DFT results

Formula & Space group & measured & Theory & Computed band gap [eV] \\
\hline
MgGeO₃ & Pmma & MgGeO3 (Pbca): optical gap = 5.68 eV (polycrystal, 295 K, diffuse reflectance) & hybrid DFT (HSE06) & 3.96 \\
La₂Ni₃P₄ & P-4m2 & - & DFT (r2SCAN) & 0.00 \\